Computed values

| Crystal | Space group | System | lab value | Method | Remark | Result |
|---|---|---|---|---|---|---|
| thenardite (Na2SO4) | Fddd | - | static permittivity = 7.9 (298 K) | PBE0 | - | static dielectric constant ε_0 6 |
| cubic ScF₃ | - | - | a = 4.014 Å (295 K, powder X-ray diffraction) | PBE0 | - | lattice parameter a 4.033 Å |
| γ-Ge₃N₄ | - | r²SCAN-relaxed geometry | - | G0W0 and the Wannier-Mott model, for the lowest exciton, which may be dark or indirect | with the binding by the Wannier–Mott model | theoretical optical (excitonic) gap 3.50 eV |
| Fe₂MnGa | Fm3̄m, No. 225 | - | - | optB88-vdW | - | spin moment at the Fe site 0.04 μ_B; spin moment at the Mn site 2.27 μ_B |
| marcasite-type RuSb2 | Pnnm | - | Debye temperature = 359 K (single crystal, calorimetric, specific heat) | rev-vdW-DF2 | - | longitudinal sound speed 5.06 km/s; transverse sound velocity 3.01 km/s; T_D 352 K |
| GaP | - | - | volume = 20.24 Å³/atom (diffraction) | r2SCAN+rVV10 | - | V/N 20 A^3/atom |
| RbFeMo₂O₈ | P3̄m1, No. 164 | - | a = 5.69, c = 7.48 Å | optB86b-vdW | - | lattice parameter a 5.717 Å; lattice parameter c 7.354 Å |
| wolframite NiWO₄ | - | r²SCAN-relaxed geometry | - | HSE06 | on the structure from r²SCAN | high-frequency dielectric constant 4.98 |
| rock-salt ThS | - | - | a = 5.682 Å (face-centred cubic) | vdW-DF-cx | - | lattice parameter a 5.672 Å |
| LuPd3 | Pm-3m | - | - | vdW-DF3-opt2 | - | ΔE_f -0.9 eV per atom |
| Zn₃P₂S₈ | P4̄n2, No. 118 | - | band gap = 3.12 eV (optical) | HSE06 | - | theoretical smallest direct gap 3.59 eV |
| rock-salt SrO | - | - | formation enthalpy = -592 kJ/mol (NaCl type, 298 K) | r2SCAN0 | - | ΔE_f -3.0 eV per atom |
| Ag | - | - | volume = 17.06 Å³/atom (diffraction) | BEEF-vdW | - | V/N 19 A^3/atom |
| MgCu2-type LaAl₂ | - | - | bulk modulus = 69 GPa | optB86b-vdW | - | incompressibility 70 GPa |
| Cs2MgGe3Se8 | P212121 | on the r2SCAN+rVV10 structure | band gap = 2.04 eV (orthorhombic) | r2SCAN0 | - | theoretical VBM–CBM gap 3.4 eV |
| tetragonal Ru₂Ge₃ | - | - | a = 5.67, c = 9.184 Å (diffraction) | revTPSS | - | lattice parameter a 5.711 Å; lattice parameter c 9.218 Å |